Computed values

| compound | symmetry | case | functional | remark | volume [Å³ per atom] | measured |
|---|---|---|---|---|---|---|
| trigonal ScZn2 | P-3m1, #164 | - | optB86b-vdW | - | 16.8 | - |
| orthorhombic GaAl5Sb6 | C222, #21 | - | r²SCAN | - | 29.4 | - |
| GeSi2 | P-3m1 | +0.5% biaxial strain in the (0001) plane | PBEsol | - | 21.0 | - |
| thortveitite (Sc2Si2O7) | C2/m | - | r²SCAN | - | 11.5 | volume = 11.47 Å³/atom (diffraction) |
| orthorhombic RbLiBr2 | Immm, #71 | uniaxially strained by +1.5% along [100] | PBEsol | - | 30.8 | unstrained RbLiBr2 (Cmcm): volume = 31.56 Å³/atom (diffraction) |
| La2ScInN4 | P4/mmm | - | PBEsol | - | 15.4 | - |
| hexagonal Zr3Rh2NiGa3 | P-62m, #189 | - | PBEsol | - | 16.1 | - |
| monoclinic aluminum antimonate | P2_1/c, #14 | - | PBEsol | - | 10.4 | - |
| Ba2PdPtH8 | C2/m | - | BLYP | - | 15.5 | - |
| Pt2CuLi | Fm-3m | - | r2SCAN+D3(BJ)-ATM | - | 12.9 | - |
| rhombohedral Ti6CN5 | R32, #155 | - | HSE06 | doubtful | 9.8 | - |
| tetragonal ScInAl2N4 | P-4m2, #115 | under biaxial strain of +2.4% in the (100) plane | PBEsol | - | 13.0 | - |
| K4Pb2BiSb3 | Cm | - | PBEsol | - | 41.1 | - |
| rhombohedral V3W2 | R-3m, #166 | - | HSE06 | - | 14.1 | - |
| hexagonal MgAuAs | P6_3mc, #186 | - | r2SCAN-L | - | 19.9 | - |
| α-Sr2VO4 | I4/mmm, #139 | - | r²SCAN | - | 13.1 | volume = 13.22 Å³/atom (diffraction) |